Simulation summary

| Formula | Symmetry | System | Theory | Remark | Result | observed |
|---|---|---|---|---|---|---|
| Hf2Se4BrCl3 | P1 | - | rVV10 | - | average volume per atom 26.1 A^3/atom | - |
| Al3 N6 Sc2 Y1 | P3m1 | - | HSE06 | - | theoretical smallest valence-to-conduction band gap at the same k-point 2.192 eV | - |
| Br1 Cs5 F3 H1 | Cm | - | PBEsol | - | theoretical E_g 3.32 eV | - |
| Ag1 As1 Cl6 Rb2 | Fm-3m | - | r2SCAN | without LO-TO splitting | top zone-centre optical mode 281 1/cm | - |
| ordered Ba0.5Ca0.5NbO3 | Fm-3m | at 7.5 GPa | PBEsol+DMFT | - | largest paramagnetic-state d-shell local moment at long times 0.142 μ_B; max. instantaneous d moment 1.483 μ_B; quasiparticle mass enhancement 1.199 | - |
| Bi1 In2 Sb1 Se4 | P2/m | (001) biaxial strain, ε = -1.6% | PET-OMAD-S (machine-learned potential) | - | strain energy 1.704 meV per atom; mean in-plane stress σ_∥ (positive = tensile) -0.660 GPa | - |
| Ca3Pd6SnPb2 | Immm | - | r2SCAN | - | ΔH_f -0.64 eV atom⁻¹ | - |
| calcium peroxide (CaO2) | C2/c | under uniaxial strain of +3% in the [010] direction | r2SCAN | - | cell parameter a 7.036 Å; cell parameter along the b axis 3.664 Å; c 6.628 Å; mass density 3.201 g/cm^3; average nearest-neighbor distance 1.790 Å; minimum first-shell distance around O 1.490 Å | unstrained CaO2 (I4/mmm): density 3.23 g/cm³ |
| Hf6PtAl2 | P-62m | at 4 GPa | r2SCAN | - | theoretical E_g 0.00 eV | - |
| C1 Sn7 | Pm | sheared by +1.8% between the [001] and [010] axes | LDA | - | density of states within about 0.2 eV of the Fermi energy 0.235 states/eV per atom; strain energy 0.775 meV per atom; shear component of the stress tensor 0.493 GPa | - |
| CsIrTe2 | R-3m | +2.25% uniaxial strain along [0001], other dimensions held | r2SCAN | - | low-frequency dielectric constant 13.7 | - |
| Ge2 Ru1 | C2/m | at 15 GPa | optB88-vdW | - | density of states within about 0.2 eV of the Fermi energy 0.194 states/eV per atom | - |
| Cu2 Ga1 | P-3m1 | - | PBEsol+D3 | - | average volume per atom 12.0 A^3/atom | - |
| magnesium oxide (MgO) | P42/mnm | uniaxial [110] strain of -1.5%, laterally clamped | GLLB-SC | - | theoretical E_g 7.16 eV | unstrained MgO (Fm-3m): band gap 7.7 eV (direct, optical) |
| C1 Ca2 La4 N1 Sn2 | I4/mmm | - | r²SCAN+rVV10 | - | density of states within about 0.4 eV of the Fermi energy 0.313 states/eV per atom | - |
| Au2 Ga1 Y3 | P4/mmm | under uniaxial strain of +1.5% in the [100] direction | HSE06 | without LO-TO splitting | top zone-centre optical mode 172 1/cm | - |
| Bi2 Mg1 O6 Zr1 | R-3 | - | PBEsol | - | elastic constant C33 149.5 GPa; elastic constant C44 57.30 GPa; Poisson's ratio (Voigt–Reuss–Hill average) 0.255; longitudinal sound speed in the polycrystalline material 4.677 km/s; transverse elastic wave velocity in the polycrystal 2.682 km/s; Debye characteristic temperature from elastic data 372.0 K | - |
| Mg2 O3 V1 | C2/m | - | PBEsol+DMFT | - | theoretical E_g 2.90 eV | - |
| Au1 Cu2 La3 Pt6 | C2/m | - | PBEsol | - | transverse elastic wave velocity in the polycrystal 1.508 km/s; Debye characteristic temperature from elastic data 193.0 K | - |
| Cs1 H2 N1 | Cm | (100) biaxial strain, ε_∥ = +2%, ε_⊥ = 0 | PBEsol | - | frequency of the lowest Γ-point optical mode (negative values denote imaginary frequencies) 37.27 1/cm; direction-averaged optical dielectric constant 2.905; static refractive index n(0) averaged over directions 1.704 | - |
| CdSiTeO6 | P312 | - | r2SCAN | - | frequency of the lowest Γ-point optical mode (negative values denote imaginary frequencies) 134.2 1/cm | - |
| MgSO4 | I-4 | - | PBEsol | - | average volume per atom 17.3 A^3/atom | MgSO4 (Pnma): volume 11.39 Å³/atom (300 K, diffraction) |
| ordered In0.4Al0.6Sb | I-4m2 | at 1 GPa | PBEsol | - | average volume per atom 30.6 A^3/atom | - |
| F1 Na3 Te1 | Pm-3m | - | PBEsol | - | theoretical smallest valence-to-conduction band gap at the same k-point 2.444 eV | - |